Calculated properties

With r2SCAN, we obtain for Ca3Cu4Ga4 (No. 217) a lattice parameter a of 7.472 Å. Calculations on the P_S defect (site 1 of 6) in Cd7ZnS8 (No. 38) (substitution level 1/16) with r2SCAN yield a lattice parameter a of 4.059 Å, a unit-cell parameter b of 8.192 Å, a lattice parameter c of 23.64 Å, a mean distance between the dopant and its 4 nearest neighbours of 2.514 Å and a per-atom volume change ΔV/V0 of -0.017 %. With r2SCAN, we obtain for the Si_B defect in dolomite-type MnB2SnO6 (substitution level 1/8) a lattice parameter a of 4.824 Å, a lattice parameter c of 15.43 Å, a mean distance between the dopant and its 3 nearest neighbours of 1.660 Å and a per-atom volume change ΔV/V0 of 2.766 %. Calculations on Sc4Pd2CuIn (No. 166) with r2SCAN yield a lattice parameter a of 4.735 Å, a lattice parameter c of 23.16 Å, a D_calc of 6.326 g/cm3, an average nearest-neighbor distance of 2.807 Å and a shortest nearest-neighbor distance of 2.719 Å. Calculations on the Si_Ga defect in Ti6Ga2C (No. 225) (substitution level 1/8) with PBEsol yield a lattice parameter a of 8.091 Å, a mean distance between the dopant and its 12 nearest neighbours of 2.798 Å and a per-atom volume change ΔV/V0 of -0.426 %. Calculations on the Sb_Pd defect in BaPdCl4 (No. 60) (substitution level 1/4) with r2SCAN yield a lattice parameter a of 7.204 Å, a unit-cell parameter b of 12.96 Å, a lattice parameter c of 7.293 Å, a mean distance between the dopant and its 4 nearest neighbours of 2.603 Å and a per-atom volume change ΔV/V0 of 3.389 %. Experimentally, LaCoGe (P4/nmm) has a = 4.194, c = 7.028 Å (diffraction). With PBEsol, we obtain for LaCoGe (No. 129) a lattice parameter a of 4.124 Å and a lattice parameter c of 7.000 Å. Calculations on the C_P defect in Al6PAsSb4 (No. 1) (substitution level 1/4) with r2SCAN yield a lattice parameter a of 4.160 Å, a unit-cell parameter b of 8.403 Å, a lattice parameter c of 9.398 Å, a mean distance between the dopant and its 4 nearest neighbours of 2.028 Å and a per-atom volume change ΔV/V0 of -2.333 %. Experiment gives NaAuS2O8 (P21/c) a = 4.691, b = 8.459 Å (single crystal, single-crystal structure determination in P21/n, on the paper's own axes). With HSE06, we obtain for NaAuS2O8 (No. 14) a lattice parameter a of 4.732 Å, a unit-cell parameter b of 8.645 Å and a lattice parameter c of 9.296 Å. With r2SCAN, we obtain for PNO (No. 9) a lattice parameter a of 6.555 Å, a unit-cell parameter b of 6.572 Å and a lattice parameter c of 4.618 Å. Calculations on CdZnSeTe (No. 8) with PBEsol yield a lattice parameter a of 7.395 Å, a unit-cell parameter b of 4.275 Å, a lattice parameter c of 14.41 Å, a D_calc of 5.688 g/cm3, an average nearest-neighbor distance of 2.590 Å and an average distance d_avg from Zn to the 4 nearest atoms of 2.550 Å. Calculations on Ag3PSe4 (No. 31) with r2SCAN yield a lattice parameter a of 7.958 Å, a unit-cell parameter b of 7.343 Å and a lattice parameter c of 6.675 Å.